tetragonal ordered GaP0.4As0.6 (I-4m2); DFT-LDA; cell volume per atom 21.1 Å³/atom
tetragonal MnFe2PdNi8 (P4mm), -0.75% uniaxial strain along [001]; PET-OMat-S (machine-learned potential); cell volume per atom 11.5 Å³/atom
tetragonal ordered Sn1.5Ge0.5C (I-4m2); GGA-PBEsol; cell volume per atom 20.1 Å³/atom
trigonal Ta3Ti2WN6 (P3); DFT-LDA; cell volume per atom 10.6 Å³/atom
trigonal Sn4C3Ge (P3m1), +0.75% biaxial strain in the (11-20) plane; GGA-PBEsol; cell volume per atom 18.6 Å³/atom
monoclinic TiHfCN (Pm), +0.8% uniaxial strain along [001]; GGA-PBEsol; cell volume per atom 10.8 Å³/atom
rhombohedral CaInAlO4 (R3m); MACE-MPA-0 (machine-learned potential); cell volume per atom 13.0 Å³/atom
cubic SrHfO3 (Pm-3m), +1.6% uniaxial strain along [110]; SevenNet-0 (machine-learned potential); cell volume per atom 14.3 Å³/atom
cubic elpasolite CLLB; r²SCAN; cell volume per atom 36.3 Å³/atom
trigonal TaMoS2Te2 (P3m1), at 3 GPa; rev-vdW-DF2; cell volume per atom 20.9 Å³/atom
LaAlO3 (Imma), +2% uniaxial strain along [001]; MACE-MPA-0+D3(BJ) (machine-learned potential); cell volume per atom 11.1 Å³/atom; vs expt.: unstrained LaAlO3 (Pm-3m): volume = 11.08 Å³/atom (diffraction)
monoclinic NiSbTe4 (P2/m), -1.6% biaxial strain in the (010) plane; DFT-LDA; cell volume per atom 25.5 Å³/atom
cubic NbMo3 (Pm-3m); GGA-PBEsol; cell volume per atom 16.2 Å³/atom
tetragonal Pb2SnTiO6 (P4mm); GGA-PBEsol; cell volume per atom 13.2 Å³/atom
D022 tantalum trialuminide (I4/mmm), -1% uniaxial strain along [110]; PET-OMat-S (machine-learned potential); cell volume per atom 15.9 Å³/atom; vs expt.: unstrained TaAl3 (I4/mmm): volume = 15.75 Å³/atom (293 K, diffraction)
orthorhombic Mn5FeSn2 (Amm2); r²SCAN; cell volume per atom 16.0 Å³/atom